Formula	Symmetry	Case	measured	Functional	Remark	Formation enthalpy [eV/atom]
trigonal DyK3O8V2	P-3m1	-	-	PBE+U	-	-2.74
orthorhombic Ag3CuIn8	C222	-	-	PBE+D3(BJ)	doubtful: it includes the strain energy of another functional's geometry	-0.02
Li2SbNbO6	P4/mmm	-	-	SCAN	doubtful: it includes the strain energy of another functional's geometry	-2.18
trigonal N6Nb3Ti2V	P3m1	-	-	GGA-PBE	doubtful: it includes the strain energy of another functional's geometry	-1.42
cubic H3KSr	Pm-3m	-	-	PET-OMat-S (machine-learned potential)	-	0.05
trigonal NaO4RbSe	P-3m1	-	-	MACE-MPA-0+D3(BJ) (machine-learned potential)	-	-1.55
monoclinic AlO3Sc	Cc	-	-	MACE-MPA-0 (machine-learned potential)	-	-3.35
InSc3O6	R3	-	-	revTPSS	doubtful: it includes the strain energy of another functional's geometry	-3.04
monoclinic ordered Ga0.5Al0.5N	Cm	-	-	RPBE	doubtful: it includes the strain energy of another functional's geometry	-0.71
Cd3Mg2Se4Te	Cm	-	-	TPSS	doubtful: it includes the strain energy of another functional's geometry	-0.83
Sc3Al2BN6	C2/m	-	-	LDA	doubtful: it includes the strain energy of another functional's geometry	-1.59
orthorhombic ordered Hg0.5Cd0.5Se0.5Te0.5	Pmm2	-	-	GGA-PBE	-	-0.35
L11 CuNi	-	-	-	GGA-PBE	-	0.01
monoclinic AgAlO8W2	C2/c	-	-	GGA-PBEsol	-	-2.12
orthorhombic Co2Fe4Ge6Nd	Cmcm	-	-	GGA-PBE	-	-0.26
rhombohedral AlGaO3	R3c	-	-	revPBE	doubtful: it includes the strain energy of another functional's geometry	-2.18
c-In2O3	-	-	formation enthalpy -925.8 kJ/mol, or -1.919 eV/atom (298 K, Kubaschewski thermochemical tables)	r2SCAN+D4	-	-1.90
orthorhombic ordered SrZrSe1.5Te1.5	Amm2	-	-	MACE-MPA-0 (machine-learned potential)	doubtful: it includes the strain energy of another functional's geometry	-1.27
Ta3NbS8	Pmm2	-	-	PBE+D3(BJ)	-	-1.19
GeC	Pm	-	-	rSCAN	doubtful: it includes the strain energy of another functional's geometry	0.78
triclinic PbSeSnTe	P1	-	-	WC	doubtful: it includes the strain energy of another functional's geometry	-0.37
orthorhombic AlCoCuW	Pmm2	-	-	optB86b-vdW	-	0.03
cubic O3TiY	Pm-3m	-	-	GGA-PBE	-	-2.97
wurtzite CdTe	P63mc	started as Cmc21	CdTe (β, F-43m): formation enthalpy -100 kJ/mol	PBEsol+D3(BJ)	-	-0.20